{"formula": "Sc3Co2Ga", "sg": "P4/mmm", "case": "uniaxial [001] strain of -3.6%", "xc": "r²SCAN+SOC", "theoretical bandgap energy [eV]": 0.00}
{"formula": "TiAgAl", "sg": "P6_3/mmc", "xc": "HSE06", "theoretical bandgap energy [eV]": 0.00}
{"formula": "K2Cs2SSe", "sg": "P4mm", "xc": "B1WC", "theoretical bandgap energy [eV]": 2.69}
{"formula": "KVCl6", "sg": "R-3", "case": "at the lattice parameters of RbVCl6", "xc": "LDA", "theoretical bandgap energy [eV]": 0.72}
{"formula": "TaZr3C4", "sg": "Pm-3m", "case": "at the lattice parameters of TaTi3C4", "xc": "PBEsol", "theoretical bandgap energy [eV]": 0.00}
{"formula": "Hf2V4CN5", "sg": "P3m1", "xc": "r2SCAN", "theoretical bandgap energy [eV]": 0.00}
{"formula": "ZrNb3C3", "sg": "R3m", "case": "at a pressure of 4.5 GPa", "xc": "HSE06", "theoretical bandgap energy [eV]": 0.00}
{"formula": "TiGe3N4O2", "sg": "P1", "xc": "HSE06", "theoretical bandgap energy [eV]": 4.43}
{"formula": "Bi4As2Se3", "sg": "P-3m1", "xc": "DSH", "theoretical bandgap energy [eV]": 0.57}
{"formula": "ε-Cu3Sn", "sg": "Pmmn", "xc": "optB88-vdW", "theoretical bandgap energy [eV]": 0.00, "measured": "Cu3Sn (Cmcm): band gap 0 eV (metallic, no gap)"}
{"formula": "YOI", "sg": "R-3m", "xc": "HSE06+D3", "theoretical bandgap energy [eV]": 3.18}
{"formula": "InAlB2N4", "sg": "Pm", "xc": "evGW@r²SCAN", "theoretical bandgap energy [eV]": 3.91}
{"formula": "RbPN2", "sg": "Fd-3m", "xc": "HSE06", "theoretical bandgap energy [eV]": 4.40}
{"formula": "VCrW", "sg": "Fmm2", "xc": "HSE06", "theoretical bandgap energy [eV]": 0.00}
{"formula": "CdHgS2", "sg": "R3m", "xc": "PBEsol+D3(BJ)", "theoretical bandgap energy [eV]": 0.28}
{"formula": "In2Ga2AsSbP2", "sg": "Pm", "case": "at 1 GPa", "xc": "PBEsol", "theoretical bandgap energy [eV]": 0.00}